According to rigid-ion Morse (force field), Zn5MgO6 [C222] (uniaxial strain ∥ [001]: +3%) has a cell volume per atom of 11.8 Å^3/atom.

According to rigid-ion Morse (force field), SnZrSr2O6 [I4/m] (-1% biaxial strain parallel to (110)) has a cell volume per atom of 13.6 Å^3/atom.

According to DFT-PBEsol, Al2GaY2N5 [R3m] has a cell volume per atom of 13.4 Å^3/atom.

According to PET-OMat-S (machine-learned potential), Pb3Mg2S4Se [Imm2] has a cell volume per atom of 24.2 Å^3/atom.

According to DFT-r2SCAN, gamma-ZrH has a cell volume per atom of 13.1 Å^3/atom. Experiment gives it a volume of 13.01 Å³/atom (diffraction).

At the DFT-r2SCAN level, WSr2TeO8 [I-4] shows a cell volume per atom of 14.8 Å^3/atom.

According to SevenNet-0 (machine-learned potential), ordered Hf0.5Zr0.5WCr [Imm2] (uniaxial strain ∥ [010]: -0.8%) has a cell volume per atom of 16.9 Å^3/atom.

At the MACE-MPA-0+D3(BJ) (machine-learned potential) level, TaGaBa2N4 [P4mm] shows a cell volume per atom of 16.3 Å^3/atom.